Simulation summary

AlTiN2 (P4/mmm), neutral aluminum monovacancy, Al-rich / r2SCAN / formation energy of the unrelaxed defect 1.38 eV / net magnetic moment change Δμ 0.0 μ_B
CaY2S4 (Pnma), sulfur monovacancy, site 4c at 0.03 0.25 0.88 / DD-RSH-CAM (remark: further charges may be stable) / (2+/1+) thermodynamic transition level above the valence band edge 2.22 eV / (2+/1+) thermodynamic transition level below the conduction band edge 0.76 eV
CsSbF6 (R-3), F vacancy, in the growth that favours it most / r2SCAN with HSE06 band edges / defect formation enthalpy with the Fermi energy at midgap 0.93 eV
marcasite-type RuTe2 (Pnnm), bromine on the tellurium site / r2SCAN with HSE06 band edges / FWHM at 300 K of the luminescence from electron capture by a centre of charge +1 0.21 eV
YSc4O (Cmcm), (021) surface, outermost layer Sc, subsurface Sc and ScO / r2SCAN / work function φ 3.19 eV
D0c Pt3Al / r2SCAN / formation energy per atom -0.73 eV atom⁻¹; vs lab value: Pt3Al (P4/mbm): formation enthalpy = -280 kJ/mol (quoted from the de Boer 1988 and Pretorius 1991 compilations)
SrCuAs (P6_3/mmc), (10-11) surface, outermost layer a half layer of Sr, subsurface Cu / r2SCAN / outward displacement of the outermost Sr atoms relative to the slab centre -0.30 Å
Heusler GdAg2In, (110) surface, outermost layer GdAg2In, subsurface GdAg2In / r2SCAN / azimuthally averaged tensile surface stress 1.4 N/m
α-quartz SiO2 (P3_221), Al_i migration, charge state +3 / HSE06 / E_m along [0 0 1] 0.17 eV
Dy(IO3)3 (P21/c), Mg on Dy's site, in equilibrium with the phases into which the crystal would decompose / r2SCAN with HSE06 band edges (remark: further charges may be stable) / defect formation enthalpy with the Fermi energy at midgap 1.05 eV
Ba3SiO5 (I4/mcm), silicon monovacancy / r2SCAN with HSE06 band edges (remark: further charges may be stable) / FWHM at 300 K of the luminescence from electron capture by a centre of charge -3 0.56 eV
Ba2LaSbO6 (R-3), antimony-on-lanthanum antisite defect / r2SCAN with HSE06 band edges / 0–0 transition energy for electron capture starting from charge state +1 3.38 eV / Franck-Condon shift d_FC for capture of an electron by a center of charge +1 0.94 eV / mean phonon energy ħω for electron capture at q = +1 63 meV / lower limit of the Huang-Rhys parameter for electron capture at q = +1 14.9 / classical nonradiative multiphonon (NMP) barrier for electron capture in charge state +1 1.58 eV / luminescence band maximum for radiative capture of an electron by the defect with charge +1 2.44 eV
barium tetragermanate-type BaSi4O9 (P321), oxygen self-interstitial / r2SCAN with HSE06 band edges / (2+/0) thermodynamic transition level above the valence band edge 1.03 eV / (2+/0) thermodynamic transition level below the conduction band edge 5.42 eV / (0/1-) thermodynamic transition level above the valence band edge 3.32 eV / (0/1-) thermodynamic transition level below the conduction band edge 3.13 eV / (1-/2-) thermodynamic transition level above the valence band edge 4.80 eV / (1-/2-) thermodynamic transition level below the conduction band edge 1.65 eV
HgCdTe2 (R3m), neutral Cd vacancy, Cd-rich / r2SCAN+rVV10 / formation energy of the unrelaxed defect 2.78 eV / net magnetic moment change Δμ 0.0 μ_B
Bi2TeS2 (R3m), S on Bi's site, site 3a at 0 0 0 / r2SCAN+rVV10 with HSE06 band edges / ZPL position for hole capture by a center of charge 0 0.70 eV / reorganisation energy λ for hole capture by a centre of charge 0 0.35 eV / average vibrational quantum for hole capture by a center of charge 0 14 meV / S (Huang–Rhys, lower bound) for h⁺ capture at q = 0 24.7 / classical barrier ΔE_b for non-radiative hole capture in the 0 charge state 0.09 eV / peak emission energy E_em for hole capture at charge 0 (if radiative) 0.35 eV
C26H22Bi2Br6S4 (P-1), (010) surface, outermost layer H, subsurface H, C, H, H, CHS, 2 C (out of C2Br) and C, from the bulk band edges / r2SCAN+rVV10 / VBM depth below vacuum 5.08 eV
CaAl4S7 (Pmn2_1), magnesium on the aluminum site, site 4b at 0.25 0.84 0.73 / r2SCAN with HSE06 band edges / FWHM at 300 K of the luminescence from electron capture by a centre of charge 0 0.54 eV
SnB4O7 (Pmn21), (010) surface, ending in Sn (out of SnB2) over 2 O, 2 B (out of SnB2) and O, from the bulk band edges / HSE06 / CBM depth below vacuum 0.85 eV
TeSe2 (R-3m), tellurium monovacancy / HSE06 / (4+/3+) thermodynamic transition level above the valence band edge 0.39 eV / (4+/3+) thermodynamic transition level below the conduction band edge 0.02 eV / (3+/2+) thermodynamic transition level above the valence band edge 0.41 eV / (3+/2+) thermodynamic transition level below the conduction band edge 0.00 eV
Ba2CuF6 (Cmce), (311) surface, ending in F over 2 F, from the bulk band edges / r2SCAN / VBM depth below vacuum 5.99 eV
CaRu2O6 (P-31m), (10-11) surface, outermost layer a half layer of Ca, subsurface O / r2SCAN / atom-projected moment m of the Ru atoms closest to the surface 0.23 μ_B
CaBi2O4 (C2/m), (001) surface, outermost layer O, subsurface Bi / r2SCAN / azimuthally averaged tensile surface stress 0.5 N/m
zinc-blende InP (F-43m), defect pair of beryllium on the indium site and an indium monovacancy / HSE06 (remark: Be_In–v_In(0) can rearrange into a lower defect; the host may rearrange around Be_In–v_In(0); Be_In–v_In can rearrange into a lower defect; v_In(0) can rearrange into a lower defect; the host may rearrange around v_In(0); v_In can rearrange into a lower defect) / binding energy of the complex ((Be_In-V_In)^{0} formed from Be_In^{1-} + V_In^{0} + h⁺, energy cost of separating the pair) 2.03 eV
Zn4BeS5 (I-4m2), self-trapped electron polaron / r2SCAN (remark: no self-trapped carrier was found) / trapping energy 0.00 eV